| compound | symmetry | case | theory | remark | result | lab value |
|---|---|---|---|---|---|---|
| Ca2PbO4 | Pbam | - | DFT-HSE06 | - | theoretical Eg (direct) 3.02 eV; theoretical band gap with SOC 2.76 eV | band gap 2.94 eV (orthorhombic, powder) |
| monoclinic ordered Hf0.8Ti0.2N | #12 | - | DFT-r2SCAN | - | net magnetization 0.0 μB/atom | - |
| cubic In8As7N | #216 | - | DFT-r2SCAN | - | lowest antisite pair formation energy 2.05 eV | - |
| rhombohedral CdIn4As4Se | #160 | (11-20) facet | r2SCAN+rVV10 | - | ionisation energy 5.2 eV | - |
| monoclinic Cu2HgSnTe2Se2 | #5 | (100) facet | DFT-r2SCAN | - | ionisation energy 4.9 eV | - |
| tetragonal MgPd5Te (magnesium palladium telluride) | #123 | - | DFT-r2SCAN | - | formation energy from the elements -0.5 eV/atom | - |
| hexagonal Ti4AgC3 (titanium silver carbide) | #194 | dilute limit of V doping | DFT-r2SCAN | - | ΔH_sol(V) 0.26 eV; enthalpy of solution of V at saturation 0.26 eV; ΔV_rel(V) -2.9 Å³ | - |
| rhombohedral MgTiN2 (magnesium titanium nitride) | #166 | - | DFT-PBEsol | - | net magnetization 0.0 μB/atom | - |
| Ti16GeSi31 | C2 | - | DFT-r2SCAN | - | modulus of rigidity (G) 122 GPa; E-modulus 288 GPa | - |
| hexagonal La5Si3 (lanthanum silicide) | #193 | (11-22) facet | DFT-r2SCAN | - | specific surface energy 0.9 J/m2 | - |
| triclinic Ga9Sb8N | #1 | - | DFT-r2SCAN | - | formation energy from the elements -0.2 eV/atom | - |
| wurtzite-derived CdGeN2 | - | (110) facet | r2SCAN+rVV10 | may be polar | specific surface energy 1.9 J/m2 | - |
| tetragonal CuIn3P2Te2 | #115 | - | the study of doping limits (r2SCAN, against HSE06's band edges) | - | n-type doping limit below the conduction band minimum -0.05 eV; p-type dopability limit above the valence band edge 0.09 eV | - |
| Sc4Nb4(TeO4)(PO4)8(SO4)3 | P1 | - | r2SCANh | - | cell volume per atom 15 Å3/atom | - |
| monoclinic Ba2DyV3O11 (barium dysprosium vanadium oxide) | #14 | - | DFT-r2SCAN | - | cell volume per atom 15 Å3/atom | - |
| rhombohedral CaSnSe2 (calcium tin selenide) | #166 | - | r2SCAN+rVV10 | - | cell volume per atom 27 Å3/atom | - |